DFT results

- CaPdF5 (C2/c, #15): PBEsol (remark: doubtful: a missing or small moment may come from starting with too little spin, or none) calculated maximum gap around the Fermi energy 3.109 eV, calculated E_gap (HOMO-LUMO) 0.000 eV
- β-arsenic telluride, arsenic-site lead, 1 in every 14 substituted: SCAN calculated maximum gap around the Fermi energy 0.440 eV, calculated E_gap (HOMO-LUMO) 0.000 eV [measured: undoped As2Te3 (C2/m): band gap = 0.43 eV]